Simulation summary

Bi2SrBaNa2 [P-4m2] was studied in N12, where its calculated energy band gap equals 0.42 eV. Measurements on TiO2 (TiO2(B)) find a band gap of 3.0 eV (n-type). titanium dioxide [I-4] (at the lattice parameters of GeO2) was studied in GW (G0W0@r2SCAN), where its calculated energy band gap equals 6.38 eV. Within HISS, Ir3Hf [Pm-3m] (strained +1.5% in shear between [001] and [110]) is found to have a calculated energy band gap of 0.00 eV. BaCaAg2Te2F2 [P4mm] (at 3 GPa) was studied in WC, where its calculated energy band gap equals 1.21 eV. Within HSE06 hybrid DFT, Cd2HgSTe2 [Cm] is found to have a calculated energy band gap of 0.90 eV. Within DFT (PBEsol), Cu2Sn [P-3m1] is found to have a calculated energy band gap of 0.00 eV. Ca2O2BrCl [C2/m] was studied in DD-RSH-CAM, where its calculated energy band gap equals 7.32 eV. Within HSE06 hybrid DFT, Zn8Mo [I4/mmm] (at the lattice parameters of MoPd8) is found to have a calculated energy band gap of 0.00 eV. Within HISS, Sc4TiVNi6 [C2/m] (at 10 GPa) is found to have a calculated energy band gap of 0.00 eV. Within Hartree-Fock, K2Cd2F4BrCl [I4mm] is found to have a calculated energy band gap of 12.06 eV. Tl5CuY [P4/mmm] was studied in HSE06 hybrid DFT, where its calculated energy band gap equals 0.00 eV. SrMg2As2 [P-3m1] (+4.5% uniaxial strain along [0001]) was studied in vdW-DF-cx, where its calculated energy band gap equals 1.37 eV. Experimentally, Rh (phase not stated) at ambient pressure has a band gap of 0 eV (a metal, no gap). hcp Rh [P63/mmc] (at 8 GPa) was studied in DFT (PBEsol), where its calculated energy band gap equals 0.00 eV. HfSnS4 [P3m1] (+4.5% uniaxial strain along [1-100], other dimensions held) was studied in rVV10, where its calculated energy band gap equals 0.82 eV. Within HISS, AlGaCu2Zr2 [P-6m2] (at the lattice parameters of Zr2Pt2GaAl) is found to have a calculated energy band gap of 0.00 eV. In3AuCa2 [Cm] was studied in HSE06 hybrid DFT, where its calculated energy band gap equals 0.00 eV. SiH [P-3m1] was studied in HSE06 hybrid DFT, where its calculated energy band gap equals 2.77 eV. Mn3Ti5Ge4 [C2/m] was studied in r2SCAN meta-GGA (remark: doubtful), where its calculated energy band gap equals 0.00 eV. Within HSE06 hybrid DFT, ZrNbPd2Ga2 [Pm] is found to have a calculated energy band gap of 0.00 eV. Within HSE06 hybrid DFT, AuCuSr4 [P4/mmm] is found to have a calculated energy band gap of 0.00 eV. Ba2SrNBi [P4/mmm] was studied in r2SCAN+SOC, where its calculated energy band gap equals 0.00 eV. BiLaSc2O6 [Cc] was studied in DSH, where its calculated energy band gap equals 5.33 eV. In experiments on PbHfO3 (perovskite, Pbam), the band gap is 3.4 eV (optical measurement). PbHfO3 [R3c] was studied in HSE12, where its calculated energy band gap equals 4.40 eV. zinc metagermanate [Amm2] was studied in HSE06 hybrid DFT, where its calculated energy band gap equals 3.38 eV. SnBe2SiP4 [I-4] (biaxially strained by +3% in the (001) plane, cell otherwise fixed) was studied in M06-SX, where its calculated energy band gap equals 1.92 eV. Al3GaInSb5 [Imm2] was studied in HSE06 hybrid DFT, where its calculated energy band gap equals 1.28 eV. Within r2SCAN meta-GGA, InZn6Mg [P-6m2] (at the lattice parameters of MgCu6In) is found to have a calculated energy band gap of 0.00 eV. Within HSE06 hybrid DFT, Be2Mg2SSe3 [P3m1] is found to have a calculated energy band gap of 3.97 eV. Within HSE06 hybrid DFT, YBiSbInO6 [R3] (P = 2 GPa) is found to have a calculated energy band gap of 4.20 eV. Experimentally, unstrained HfO2 (monoclinic, P21/c) has a band gap of 5.8 eV. rutile HfO2 [P42/mnm] (-2% biaxial strain in the (001) plane) was studied in HSEsol, where its calculated energy band gap equals 5.62 eV. When Al0.25Ga0.25In0.5P (alloy, F-43m) is measured, the band gap is 2.25 eV (disordered alloy, at direct-indirect crossover composition). AlGaIn2P4 [I-42m] was studied in B1WC, where its calculated energy band gap equals 2.15 eV. Within HSE12, PdCu2Cr [P4/mmm] (at the lattice parameters of CrPt2Pd) is found to have a calculated energy band gap of 0.00 eV.